DFT results

Ni5PdFe6 (space group Cmmm), neutral Fe vacancy (V_Fe) (next to 4 Fe, 6 Ni and 2 Pd), supercell size: 36 atoms | r2SCAN | DOS near EF (about ±0.4 eV): 0.623 states/eV per atom | spin polarisation in the vicinity of the Fermi level: -57.01 % | maximum atom-resolved spin moment: 3.145 Bohr magnetons
Cu2ZnI4 (space group P-42m), neutral Cu interstitial, 28-atom cell | HSE06 | calculated max. energy gap near EF: 1.498 eV | calculated HOMO-LUMO energy gap ΔEHL: 0.494 eV | net spin magnetic moment per cell: 1 Bohr magnetons | maximum atom-resolved spin moment: 0.164 Bohr magnetons; vs experimental value: Cu2ZnI4 (I-42m): band gap = 3.1 eV (film, optical absorption)
AuSrP (space group P-6m2) | PBEsol | DOS near EF (about ±0.4 eV): 0.249 states/eV per atom
ZnAg2Cl4 (space group I-4) | PBEsol | ΔEf: -0.7 eV/atom
ZnHg2Cd3S6 (space group P3m1), neutral Hg vacancy (V_Hg) (site 2 of 2), supercell size: 48 atoms | r2SCAN+D3(BJ) | calculated max. energy gap near EF: 1.031 eV | calculated HOMO-LUMO energy gap ΔEHL: 0.000 eV
Ba2Ca2Cd2AsPBi2 (space group Cm) | r2SCAN | calculated E_gap: 0.6 eV
trigonal silver fulminate (AgNCO) (space group R-3), Li incorporated on the Ag sublattice (Li_Ag), substituted fraction x = 1/6 | SCAN+rVV10 (remark: doubtful: it includes the strain energy of another functional's geometry) | ΔE_sub: -2.6 eV
ZrSSe (space group P3m1), Cl substituting for Se (site 5 of 5), 1 in 15 | DD-r2SCANH | calculated HOMO-LUMO energy gap ΔEHL: 0.000 eV
Au3Co2Ti3 (space group P-62m), Cu incorporated on the Au sublattice (Cu_Au), substituted fraction x = 1/9 | r2SCAN+rVV10 | DOS near EF (about ±0.4 eV): 0.637 states/eV per atom
SnPb4SeTe4 (space group R-3m), In incorporated on the Sn sublattice (In_Sn), substituted fraction x = 1/4 | PBEsol | ΔE_sub: 0.3 eV
Sr2Rh3Sn (space group R-3m), neutral Sn-on-Rh antisite, 24-atom cell | M06-SX | DOS near EF (about ±0.4 eV): 0.301 states/eV per atom
Ca10N4SeS3 (space group P1) | HSE06 | density ρ: 2.779 g/cm3 | mean NN distance: 2.481 Å | unit-cell parameter a: 6.958 Å | unit cell dimension b: 6.998 Å | length of lattice vector c: 8.871 Å | average bond length from Se to its 7 closest atoms: 2.956 Å
Hf2ZrTiO8 (space group P-42m), V substituting for Ti, 1 in 4 | PBEsol | net spin magnetic moment per cell: 1 Bohr magnetons | maximum atom-resolved spin moment: 0.790 Bohr magnetons
Ru2TaGe(100) surface (space group I4/mmm), thickness t = 6.2 Å | PBEsol | DOS near EF (about ±0.2 eV): 0.978 states/eV per atom
Zn5Hg2S6Te (space group R3m) | HSE06 | calculated max. energy gap near EF: 0.466 eV | calculated HOMO-LUMO energy gap ΔEHL: 0.466 eV
Nb2Zr4C3N3 (space group C2/m), neutral C vacancy (V_C) (site 2 of 2), 36-atom cell, chemical potentials of the pure elements | PBEsol | defect formation enthalpy ΔHf: 1.4 eV
Sr4Mg3Ag (space group P4/mmm), (110) surface, 8.6 Å film | r2SCAN+rVV10 | surface energy γ: 0.6 J m⁻²
PbSnBeMgP4 (space group I-4) | SevenNet-0 (machine-learned potential) | second-order elastic constant C44: 19.29 GPa | highest zone-center phonon frequency of the computed cell: 492.2 cm-1 | mixing enthalpy with respect to I-4 MgBeSn2P4 and I-4 MgBePb2P4: 18.18 meV per atom | ν_VRH: 0.384 | longitudinal sound speed in the polycrystalline material: 4.240 km s⁻¹ | isotropic aggregate VS: 1.839 km s⁻¹
Mg2STe (space group R3m), neutral S vacancy, 64-atom cell, from the pure elements | vdW-DF-cx (remark: doubtful: it includes the strain energy of another functional's geometry) | defect formation enthalpy ΔHf: 4.4 eV
Cd2Zn3Hg3S2Te6 (space group C2) | PBEsol+D3 (remark: doubtful: it includes the strain energy of another functional's geometry) | ΔEf: -0.3 eV/atom
CuBa2O4 (space group I4/mmm), neutral H interstitial defect (H_i), supercell size: 35 atoms | PBEsol (remark: doubtful: the average over energy may be far from the value at the Fermi level itself, and can even change the other way) | DOS near EF (about ±0.4 eV): 0.496 states/eV per atom
Sr4O3 (space group P-43m) | PBEsol | B0: 44 GPa
AlIn2ScN4 (space group Amm2), Mg incorporated on the Sc sublattice (Mg_Sc), substituted fraction x = 1/4 | PBEsol | ΔE_sub: 3.5 eV
zinc diarsenide (space group I4122), neutral As interstitial (As_i), As-rich limit, 24-atom supercell | r2SCAN | defect formation enthalpy ΔHf: 2.2 eV